Computed values

Q: What does DFT-r2SCAN give for In2NbVO8 (space group P2)?
A: The density is 5.985 g/cm^3, the mean nearest-neighbor separation is 1.897 Å, the lattice constant a is 4.809 Å, the lattice parameter b is 5.729 Å, the cell length c is 5.052 Å and the conventional-cell β is 91.64 °.

Task: estimate the DFT-PBEsol result for ordered Ti3In0.5Ga0.5 (space group P-6m2) (remark: doubtful).
Answer: bulk resistivity at room temperature 67.1 μΩ cm

Task: estimate the PBEsol+SOC result for CuAl2-type FeGe2.
Answer: electronic density of states near the Fermi level (within about 0.2 eV) 0.500 states/eV per atom, largest on-site spin moment 1.333 μ_B and largest magnitude of the atomic orbital moment μL 0.022 μ_B
Experiment gives it an ordered moment of 1.2 μB (for Fe).

Q: What does DFT-PBEsol give for Sn3Si6C (space group Cm)?
A: The E_f is 0.28 eV/atom.

Task: estimate the DFT-PBEsol result for Rb2NbSeI2Br3 (space group Fmm2) (remark: doubtful).
Answer: ε∞ (isotropic average) 5.300 and mean long-wavelength refractive index 2.302

Q: What does DFT-r2SCAN give for Ba2MgBi2 (space group Cmc21) (remark: without LO-TO splitting)?
A: The ω_max(Γ) is 214 cm⁻¹.

Q: What does TM give for Al2 As1 Ga2 P1 Sb2 (space group Amm2) (remark: doubtful: the cell isn't fully relaxed)?
A: The calculated E_gap is 0.38 eV.

Task: estimate the HSE06+D3(BJ) result for H1 Hg1 I1 (space group P1).
Answer: calculated E_gap 2.70 eV

Q: What does PET-OMAD-S (machine-learned potential) give for Ga2 In3 P2 Sb3 (space group R3m)?
A: The V/N is 28.4 Å³/atom.

Task: estimate the DFT-PBEsol result for C1 Hf2 S1 (space group R3m).
Answer: G_VRH 137.8 GPa, E_Hill 332.9 GPa, second-order elastic constant C11 352.1 GPa, second-order elastic constant C12 88.43 GPa, second-order elastic constant C13 118.0 GPa and second-order elastic constant C33 360.7 GPa

Q: What does r2SCAN0 give for Au3 Nb1 Te4 (space group P-43m) (-3% biaxial (110) strain at constant perpendicular cell length)?
A: The calculated E_gap is 2.23 eV.

Task: estimate the CHGNet 0.3.0 (machine-learned potential) result for AgPbSeF (space group P4/nmm) (-1.5% biaxial strain in the (001) plane).
Answer: strain energy per atom 1.524 meV/atom and mean in-plane stress (negative in compression) -0.762 GPa